Calculated properties

cubic Ca3AsSb [Pm-3m]; WC; volume: 32 Å³/atom
monoclinic InGaScAlO6 [Cm]; GGA-PBE; volume: 12 Å³/atom
GeCSi4 [P-1]; GFN1-xTB (tight binding); volume: 18 Å³/atom
Sc2AlN3 [I4/mmm]; SevenNet-l3i5 (machine-learned potential); volume: 11 Å³/atom
cubic NiPdSi (nickel palladium silicide) [F-43m]; GGA-PBE; volume: 14 Å³/atom
CuAl5 [P2/m]; EAM (force field); volume: 15 Å³/atom
cubic ordered Al0.25In0.75N [Pm-3m]; PET-OMat-S (machine-learned potential); volume: 12 Å³/atom
tetragonal ordered Sn0.5Si0.5O2 [P-42_1m]; MACE-MPA-0+D3(BJ) (machine-learned potential); volume: 10 Å³/atom
rhombohedral ordered In0.5Ga0.5S [R3m]; PBE+D3(BJ); volume: 24 Å³/atom
HfO2 [Pca21]; GGA-PBE; volume: 11 Å³/atom; vs experimental value: HfO2 (P21/c): volume 11.53 Å³/atom (diffraction)
CdB2H8 [P42nm]; r2SCAN meta-GGA; volume: 9 Å³/atom
orthorhombic ordered Si0.5Ge0.5 [Pmma]; GGA-PBE; volume: 22 Å³/atom
cubic Y2ZnS4 (yttrium zinc sulfide) [Fd-3m]; PET-OMat-S+D3(BJ) (machine-learned potential); volume: 23 Å³/atom
HfSnS4 [P-421m]; GGA-PBE; volume: 23 Å³/atom
rhombohedral cobalt monoaluminide (CoAl) [R-3m]; PW91; volume: 12 Å³/atom
ZnCd3Te4 [P-43m]; r2SCAN+D3(BJ); volume: 33 Å³/atom
β-tin(IV) nitride; PET-MAD-S 1.6 (machine-learned potential); volume: 17 Å³/atom
6H-zinc(II) sulfide; PET-OMat-S (machine-learned potential); volume: 20 Å³/atom; vs experimental value: ZnS (16-layer polytype, P63mc): volume 19.78 Å³/atom (diffraction)
monoclinic YLuO3 (yttrium lutetium oxide) [C2/m]; MACE-MPA-0 (machine-learned potential); volume: 13 Å³/atom
Ga5AsSb4 [I-4m2]; GGA-PBE; volume: 29 Å³/atom
Ba [Fm-3m]; r2SCAN meta-GGA; volume: 67 Å³/atom; vs experimental value: Ba (Im-3m): volume 62.50 Å³/atom (5 K, diffraction)
trigonal Ge2SbGaTe5 [P3m1]; rVV10; volume: 30 Å³/atom
rock salt zirconium mononitride; GGA-PBE; volume: 12 Å³/atom; vs experimental value: volume 11.99 Å³/atom (diffraction)
rhombohedral ordered Sn0.5Ge0.5Se0.5Te0.5 [R3m]; MACE-MPA-0 (machine-learned potential); volume: 29 Å³/atom